When hexagonal silver aluminate (AgAlO2) (space group #194) is calculated with r²SCAN+U, the formation energy is -2.26 eV per atom. We ran r²SCAN+U on CuVO(SeO3)2 (space group P21/c) and found that its bulk modulus is 31 GPa. We ran HSE on Ni2GeO4 (space group Fd-3m) and found that its free path beyond which half of the heat is carried at 300 K by the Boltzmann equation in HSE06 is 188.6 nm, its share of the heat-carrying phonons' scattering that is by four-phonon collisions at 300 K by the Boltzmann equation in HSE06 is 3.4 % and its rise in the lattice thermal conductivity in HSE06 at 300 K with one isotope of each element is 3.09 %. We ran r²SCAN on the (10-1) surface of Cu2Ta4O11 (space group C2/c) and found that its ionization potential is 5.11 eV. When tetragonal Au2CaO4 (space group #88) (start: r²SCAN) is calculated with GW (G0W0@r²SCAN), the computed band gap is 3.40 eV. When Ba3CdTa2O9 (space group P-3m1) is calculated with Boltzmann equation in r²SCAN, the share of the lattice thermal conductivity that is tunnelling between modes at 300 K by the Boltzmann equation in r2SCAN is 25.00 %, the ratio of the best direction's lattice thermal conductivity to the worst's at 300 K by the Boltzmann equation in r2SCAN is 1.49, the lattice thermal conductivity in its worst direction at 300 K by the Boltzmann equation in r2SCAN is 1.77 W/(m K), the mean width of the phonons, as a share of their frequency, at 300 K by the Boltzmann equation in r2SCAN is 4.50 % and the mean lattice thermal conductivity in r2SCAN at 300 K is 2.36 W/(m K). We ran HSE on LiNbO3-type zinc metastannate (space group #161) (remark: without LO-TO splitting) and found that its highest zone-center phonon frequency is 716 cm⁻¹. When spinel magnesium chromite is calculated with HSE, the computed least direct gap is 4.75 eV. When MgCr2O4 (Fd-3m) is measured, the band gap is 3.1 eV (nanostructure). We ran HSE on InSbSe4 (space group P2/m) and found that its computed band gap is 0.00 eV. We ran r²SCAN+rVV10 on cubic BiK3O3 (space group #198) and found that its formation energy is -1.55 eV per atom. When tetragonal Ba11C2N10 (space group #136) is calculated with r²SCAN, the net magnetic moment is 0.00 μB per atom. When rhombohedral InO6Y3 (space group #148) is calculated with HSEsol, the volume is 14.1 Å³ per atom. We ran r²SCAN on the cubic InPt7 (211) surface (space group #225) and found that its surface energy is 1.69 J/m². We ran Boltzmann equation in r²SCAN+rVV10, with Hg's mass set to 65.4 on tetragonal BeHgTe2 (space group #122) (temperature: 300, mass of: Hg, mass: 65.4) and found that its mean lattice thermal conductivity at 300 K by the Boltzmann equation in r2SCAN, with one element's mass changed is 3.45 W/(m K), its lattice thermal conductivity in its best direction at 300 K by the Boltzmann equation in r2SCAN, with one element's mass changed is 3.68 W/(m K), its lattice thermal conductivity in its worst direction at 300 K by the Boltzmann equation in r2SCAN, with one element's mass changed is 3.00 W/(m K), its ratio of the best direction's lattice thermal conductivity to the worst's at 300 K by the Boltzmann equation in r2SCAN, with one element's mass changed is 1.23, its mean lattice thermal conductivity with one isotope of each element at 300 K by the Boltzmann equation in r2SCAN, with one element's mass changed is 3.49 W/(m K) and its mean width of the phonons, as a share of their frequency, at 300 K by the Boltzmann equation in r2SCAN, with one element's mass changed is 1.71 %. When the (100) surface of Ca3Mg5Si8O24 (space group P1) is calculated with r²SCAN (remark: perhaps lowered by a distortion), the surface energy is 1.33 J/m². When trigonal Al2La3Li (space group #164) is calculated with r²SCAN, the formation energy is -0.27 eV per atom. When orthorhombic Ge3Lu3Ru2 (space group #63) is calculated with r²SCAN, the net magnetic moment is 0.00 μB per atom. We ran r²SCAN+rVV10 on the (0001) surface of Ti2Nb3Mo4 (space group P-3m1) and found that its surface energy is 2.72 J/m². When cubic Hf4IrOs3 (space group #229) is calculated with r²SCAN, the formation energy is -0.83 eV per atom. We ran r²SCAN+rVV10 on the (010) surface of Zn2Sn2As3P (space group C2) and found that its surface energy is 0.95 J/m². When monoclinic Mg4S6Si (space group #9) is calculated with Boltzmann equation in r²SCAN, the share of the lattice thermal conductivity that is tunnelling between modes at 300 K by the Boltzmann equation in r2SCAN is 29.22 %, the ratio of the best direction's lattice thermal conductivity to the worst's at 300 K by the Boltzmann equation in r2SCAN is 1.22, the lattice thermal conductivity in its worst direction at 300 K by the Boltzmann equation in r2SCAN is 1.14 W/(m K), the mean width of the phonons, as a share of their frequency, at 300 K by the Boltzmann equation in r2SCAN is 3.10 %, the mean lattice thermal conductivity at 300 K by the Boltzmann equation in r2SCAN is 1.23 W/(m K) and the mean lattice thermal conductivity in r2SCAN at 300 K in grains of 20 nm is 0.868 W/(m K). We ran r²SCAN on Ca4Sb2O9 (space group P-3c1) and found that its density is 4.46 g/cm³, its energy above competing phases is 17 meV/atom and its cohesive energy is 5.17 eV/atom. We ran Boltzmann equation in PET-MAD, on a structure that the potential relaxed and DFT didn't on BaSn2P2 (space group R-3m) (temperature: 300) and found that its share of the lattice thermal conductivity that is tunnelling between modes at 300 K by the Boltzmann equation in a learned potential is 1.21 %, its share of the heat-carrying phonons' scattering that is by four-phonon collisions at 300 K by the Boltzmann equation in a learned potential is 22.9 %, its free path beyond which half of the heat is carried at 300 K by the Boltzmann equation in a learned potential is 34.6 nm, its lattice thermal conductivity along a at 300 K by the Boltzmann equation in a learned potential is 7.43 W/(m K), its lattice thermal conductivity along b at 300 K by the Boltzmann equation in a learned potential is 7.43 W/(m K) and its lattice thermal conductivity along c at 300 K by the Boltzmann equation in a learned potential is 3.32 W/(m K). We ran r²SCAN on Ni2CrSe4 (space group Imma) and found that its largest atomic moment is 2.75 μB, its magnetisation is 0.21 T, its size of the spin polarisation at Fermi level is 56 % and its lead of parallel spins over the best other order is 18 meV per magnetic atom.